DFT results

| compound | symmetry | system | experiment | method | remark | result |
|---|---|---|---|---|---|---|
| PdSe | F-43m | - | PdSe (P42/mbc): volume = 19.50 Å³/atom (153 K, diffraction) | PBEsol | - | average volume per atom 22.0 Å3/atom |
| SnSi2CGe2 | P3m1 | -1% uniaxial strain along [0001] | - | r2SCAN | - | lattice parameter a 3.799 Å; unit-cell parameter c 18.67 Å; mass density 4.728 g cm⁻³; nearest-neighbor distance averaged over all atoms 2.211 Å; minimum first-shell distance around C 1.889 Å; maximum first-shell bond length around carbon 1.895 Å |
| monoclinic SnBaS$_{2}$ | P2$_{1}$/c | uniaxial strain ε = +1% along [010] | - | r2SCAN | - | electron band mass 0.61 m_0 |
| cubic ordered Cd$_{0.75}$Zn$_{0.25}$Se | P-43m | - | - | PET-MAD-S 1.6 (machine-learned potential) | - | average volume per atom 27.2 Å3/atom |
| LuSiGeTaO8 | I-4m2 | - | - | SevenNet-0 (machine-learned potential) | - | G$_{H}$ 78.53 GPa; Young's modulus (Voigt–Reuss–Hill average) 207.4 GPa; elastic constant C$_{11}$ 345.9 GPa; elastic constant C$_{12}$ 66.45 GPa; elastic constant C$_{13}$ 125.9 GPa; elastic constant C$_{33}$ 430.2 GPa |
| W3NbS8 | P-6m2 | -1.5% biaxial strain in the (0001) plane | - | PBE+D3(BJ) | doubtful | electronic DOS in a window of about ±0.4 eV centered on the Fermi energy 0.189 states/eV per atom |
| monoclinic gold | C2/m | - | Au (Fm-3m): volume = 16.96 Å³/atom (diffraction) | MS2 | - | average volume per atom 16.9 Å3/atom |
| monoclinic Cr$_{2}$WB$_{3}$ | C2/m | - | - | SevenNet-0 (machine-learned potential) | - | average volume per atom 9.2 Å3/atom |